First-principles data

HSE06@PBE gives SnCl4 (space group P2/c) a theoretical band gap E_g of 3.61 eV.
PET-OMat-S (machine-learned potential) predicts that Cr2AlAs (space group P2_1) ((100) plane strained biaxially by -3%) has a volume per atom of 13.2 Å^3/atom.
MACE-MPA-0 (machine-learned potential) gives BeCaO2 (space group I-42d) a frequency of the lowest Γ-point optical mode (negative values denote imaginary frequencies) of 131.3 1/cm.
GW (G0W0@LDA) gives AlTaO4 (space group P-4m2) (3 GPa) a theoretical band gap E_g of 4.97 eV.
PBE gives HfCr2Ta3N6 (space group Pmm2) a heat of formation of -0.86 eV atom⁻¹.
PBE gives ordered Al0.5In0.5GaO3 (space group P-3m1) a volume per atom of 11.2 Å^3/atom.
r2SCAN predicts that Mo2CrN3 (space group Cmc21) has a volume per atom of 9.4 Å^3/atom.
r2SCAN+rVV10+SOC predicts that Cs2AgBiCl6 (space group Fm-3m) (4 GPa) has a volume per atom of 27.9 Å^3/atom. Experiment gives Cs2AgBiCl6 (Fm-3m) at ambient pressure a volume of 31.43 Å³/atom (293 K, diffraction).
LDA gives FeB-type TiSi (-2.4% uniaxial deformation along [100]) a density of states within about 0.2 eV of the Fermi energy of 0.289 states/eV per atom, an E(ε) − E(0) of 5.043 meV per atom and a σ (uniaxial, tension positive) of -4.582 GPa.
PBE gives Hf2Nb (space group P-3m1) (4 GPa) a density of states within about 0.2 eV of the Fermi energy of 0.970 states/eV per atom.
PBE+D3(BJ) gives Na (space group Fm-3m) a volume per atom of 33.4 Å^3/atom. Measurements on Na (Im-3m) find a volume of 37.98 Å³/atom (78 K, diffraction).
PBE predicts that antifluorite Rb2Se (space group Fm-3m) has a frequency of the lowest Γ-point optical mode (negative values denote imaginary frequencies) of 74.66 1/cm, an orientationally averaged electronic relative permittivity ε_r,∞ of 3.335, a mean long-wavelength refractive index of 1.826 and a birefringence (n_e − n_o) of 0.000.